Simulation summary

When Zn6Se2TeS3 [P1] is calculated with DD-r2SCANH, the computed band gap Eg is 2.86 eV.

We ran DFT-PBEsol on BaSrMgSb2 [Cmc21] and found that its ΔHf is -0.98 eV/atom.

When NiCuAl2 [Fm-3m] is calculated with EAM (force field), the single-crystal elastic constant C11 is 57.94 GPa, the single-crystal elastic constant C12 is 66.11 GPa and the single-crystal elastic constant C44 is 55.95 GPa.

When InSiTe2S [C2] (at 0.5 GPa) is calculated with HSE06+D3(BJ) (remark: without LO-TO splitting), the ω_max(Γ) is 552 cm-1.

When ScSeF [C2/m] is calculated with SG4, the effective mass of electrons is 0.86 m₀.

When Ag2CuAl3 [Cmmm] (on the lattice of Ru2CuAl3) is calculated with DFT-HSE06, the electronic DOS in a window of about ±0.2 eV centered on the Fermi energy is 0.221 states/eV per atom.

When Ra2LaBiO6 [C2/m] is calculated with DFT-r2SCAN (remark: without LO-TO splitting), the ω_max(Γ) is 650 cm-1.

When SnVS3Se [P3m1] (on the lattice of SnTaS3Se) is calculated with LAK, the electronic DOS in a window of about ±0.2 eV centered on the Fermi energy is 0.481 states/eV per atom, the spin polarisation near the Fermi level is 82.22 % and the maximum atom-resolved spin moment is 1.343 Bohr magnetons.

We ran DFT-r2SCAN on Cu3Al2NiO6 [C2/m] and found that its density ρ is 5.471 g/cm³, its average nearest-neighbour interatomic distance is 1.850 Å, its a-axis length is 4.984 Å, its b-axis lattice constant is 8.648 Å, its unit cell dimension c is 5.869 Å and its angle between the a and c axes of the conventional cell is 106.6 deg.

When VH [Cccm] (on the lattice of TaH) is calculated with DFT-r2SCAN, the average nearest-neighbour interatomic distance is 1.918 Å and the mean V-site bond distance (CN = 4) is 1.918 Å.

When CoNi3Cu2Sn2 [Fmmm] (at 6 GPa) is calculated with r2SCAN+SOC, the cell volume per atom is 12.5 Å^3/atom.

When In2GeS [R-3m] is calculated with DFT (LDA) (remark: without LO-TO splitting), the ω_max(Γ) is 166 cm-1.

We ran PET-OMat-S (machine-learned potential) on ordered SrZn0.5Cd1.5GaSi [C2] and found that its isotropic shear modulus μ (Hill approximation) is 31.55 GPa, its Hill-averaged Young's modulus is 78.00 GPa, its Voigt-Reuss-Hill Poisson ratio ν_VRH is 0.236, its longitudinal sound velocity vl (polycrystalline) is 4.011 km/s, its aggregate shear-wave velocity VS is 2.358 km/s and its Debye temperature from elastic constants is 275.1 K.

We ran DFT-r2SCAN on NaLi3TiS4 [P-43m] and found that its cell volume per atom is 22.9 Å^3/atom.

When ordered BeZnTe0.5Se1.5 [Pm] (+2% biaxial strain in the (100) plane, other dimensions held) is calculated with DFT-PBEsol, the E_strain is 7.951 meV/atom and the average in-plane stress (tensile positive) is 2.936 GPa.

When Ca3SeC3 [Cmmm] (+1.5% uniaxial strain along [010]) is calculated with PBEsol+D4 (remark: without LO-TO splitting), the ω_max(Γ) is 1661 cm-1.

When Ba2Ga2TaNbO10 [P-1] (+2.4% biaxial strain in the (001) plane) is calculated with vdW-DF3-opt2, the computed direct gap Eg,dir is 3.176 eV.

We ran DFT-r2SCAN on Ag2HgBr2I2 [P1] and found that its wavenumber of the lowest-lying optical phonon at the Brillouin zone centre (negative if imaginary) is 20.98 cm-1.

When ZnFeP2O7 [P1] is calculated with PBEsol+SOC, the maximum atom-resolved spin moment is 3.582 Bohr magnetons and the largest magnitude of the atomic orbital moment μL is 0.122 Bohr magnetons.

When Ca2AsN3 [Cmc21] is calculated with DFT-PBEsol, the aggregate shear-wave velocity VS is 3.607 km/s and the Debye temperature from elastic constants is 488.1 K.

When Ba4Pd2CuAuP4 [Imm2] is calculated with PET-OMat-S (machine-learned potential), the aggregate shear-wave velocity VS is 2.088 km/s and the Debye temperature from elastic constants is 237.6 K.

We ran DFT-r2SCAN on Al5P2AsBi2 [C2] (remark: doubtful) and found that its effective mass of electrons is 0.31 m₀.

Experiment gives unstrained TaSe2 (P63/mmc) a volume of 21.58 Å³/atom (diffraction). We ran optB88-vdW on TaSe2 [R-3m] (+2% biaxial strain in the (0001) plane) and found that its cell volume per atom is 23.9 Å^3/atom.

When Cu2C [Fm-3m] is calculated with DFT-HSE06, the computed band gap Eg is 0.00 eV.